ZrP (zirconium monophosphide) [No. 194] was studied in r²SCAN, where its density equals 5.29 g/cm³, its energy above competing phases equals 107 meV/atom, its cohesive energy equals 5.99 eV/atom and its states at Fermi level equals 0.52 per eV per atom. In experiments on ZrP (α, Fm-3m), the density is 5.43 g/cm³ (X-ray).
Within r²SCAN, TaSiAs [P4/nmm] is found to have a volume of 16.1 Å³ per atom. When it is measured, the volume is 16.03 Å³/atom (diffraction).
Li2PbGeS4 [I-42m] was studied in r²SCAN, where its hole mass in the heaviest direction equals 0.93 mₑ, its holes' distance to the next band at their edge equals 0.81 eV, its electrons' least distance to the next band, among the states near their edge equals 0.28 eV, its holes' least distance to the next band, among the states near their edge equals 0.20 eV and its greatest mass of either carrier in any direction equals 0.93 mₑ.
Within r²SCAN, CaCuH₃ [No. 221] is found to have a formation energy of -0.36 eV per atom.
Li₄BN₂(N₃) [No. 10] was studied in r2SCAN, of the electrons alone, at long wavelengths, where its refractive index equals 1.732 and its birefringence equals 0.440.
Within r2SCAN+rVV10, LuI2Br [C2] is found to have a net magnetic moment of 0.00 μB per atom.
Within r²SCAN, LiRaF₃ [No. 221] (gap: HSE06, wavelength: 193, thickness: 500) is found to have a computed Kane energy of the transition across the least direct gap of 0.03 eV.
Within r2SCAN+rVV10, ordered AlI₀.₅Br₀.₅ [No. 8] is found to have a volume of 35.6 Å³ per atom.